Computed values

ordered SbInSe1.5Te1.5 (#160) was studied in MACE-MPA-0+D3(BJ) (machine-learned potential), where its average volume per atom equals 28.2 Å^3/atom. Within PBEsol, ScPt2Zn (#123) is found to have an average volume per atom of 15.6 Å^3/atom. Within PET-OMAD-S+D3(BJ) (machine-learned potential), C14H8Se2 (#14) is found to have an average volume per atom of 10.9 Å^3/atom. Measurements on it find a volume of 12.07 Å³/atom (298 K, diffraction). Within PBEsol, VMo2Si3C6 (#156) is found to have an average volume per atom of 11.2 Å^3/atom. GaCoF6 (#148) (-1.5% uniaxial strain along [0001]) was studied in PBEsol, where its average volume per atom equals 11.8 Å^3/atom. Within HSE06+D3, Te2Se (R3m) (at 0.5 GPa) is found to have an average volume per atom of 30.0 Å^3/atom. Within r²SCAN, ZrIr2Pd (P4/mmm) is found to have an average volume per atom of 15.7 Å^3/atom. Within N12, CdGa4Sb4Se (#160) (-1.6% biaxial strain in the (0001) plane) is found to have an average volume per atom of 27.9 Å^3/atom. Within PBEsol, AgCuSnTe3 (#11) (+1.6% uniaxial strain along [100]) is found to have an average volume per atom of 25.4 Å^3/atom. Within r²SCAN, A15 Mo3Ge (at 6 GPa) is found to have an average volume per atom of 14.7 Å^3/atom. Within MACE-MPA-0 (machine-learned potential), ScTaCoZn (P4mm) is found to have an average volume per atom of 15.8 Å^3/atom. YScGaN3 (Imm2) (at 2.5 GPa) was studied in r²SCAN, where its average volume per atom equals 11.8 Å^3/atom. Within r²SCAN+D3(BJ), W3S2Se2Te2 (#156) (-3% biaxial strain in the (0001) plane) is found to have an average volume per atom of 20.7 Å^3/atom. Be2Hf (#191) (+2.25% uniaxial strain along [11-20]) was studied in MS0, where its average volume per atom equals 13.1 Å^3/atom. Ta2Pd4Ag3 (#12) was studied in PET-OMat-S (machine-learned potential), where its average volume per atom equals 16.2 Å^3/atom. ordered AlZrTe0.5Se0.5 (#99) (+1% biaxial strain in the (110) plane) was studied in revTPSS, where its average volume per atom equals 21.6 Å^3/atom. Within PET-OMat-S (machine-learned potential), Mg2MoO5 (#63) is found to have an average volume per atom of 12.3 Å^3/atom. Within PBEsol, Tl2MoBr5I (I4mm) is found to have an average volume per atom of 31.0 Å^3/atom. Within rVV10, ordered MoS0.5Se0.5Te (#160) is found to have an average volume per atom of 22.9 Å^3/atom. 15R-ZnS was studied in Stillinger-Weber (force field), where its average volume per atom equals 19.8 Å^3/atom. Experiment gives ZnS (R3m) a volume of 19.85 Å³/atom (15-layer polytype, diffraction). Within PET-OMat-S (machine-learned potential), Fe3Co6Ni2Pd4 (#8) (Cm order with 33% unlike pairs) is found to have an average volume per atom of 12.4 Å^3/atom. Within PBEsol, CsCl-type CoSi (#221) is found to have an average volume per atom of 10.4 Å^3/atom. ordered K0.5Rb2.5CuBr2 (#12) was studied in r²SCAN, where its average volume per atom equals 41.3 Å^3/atom. Within r²SCAN, ordered Al2Zr0.5Ti0.5O5 (#38) is found to have an average volume per atom of 10.6 Å^3/atom. Within PET-OMat-S (machine-learned potential), Ni3Pb (#221) is found to have an average volume per atom of 13.7 Å^3/atom. TiZn2Al5 (#12) (+2% biaxial strain in the (010) plane) was studied in PBEsol, where its average volume per atom equals 16.1 Å^3/atom. Within N12, MgNbOsAl (F-43m) is found to have an average volume per atom of 15.3 Å^3/atom. Within r²SCAN, Cd3Mg3S2Te4 (#6) is found to have an average volume per atom of 30.7 Å^3/atom. InB3NP3 (#6) (at 3 GPa) was studied in PBEsol, where its average volume per atom equals 12.7 Å^3/atom. CAl4Br6O (#160) was studied in rVV10, where its average volume per atom equals 29.5 Å^3/atom. Within r²SCAN, Zr8Cu2GaPd (P422) is found to have an average volume per atom of 19.7 Å^3/atom. Fe2Co (P-3m1) (+1.2% biaxial strain in the (0001) plane) was studied in MEAM (force field), where its average volume per atom equals 11.8 Å^3/atom.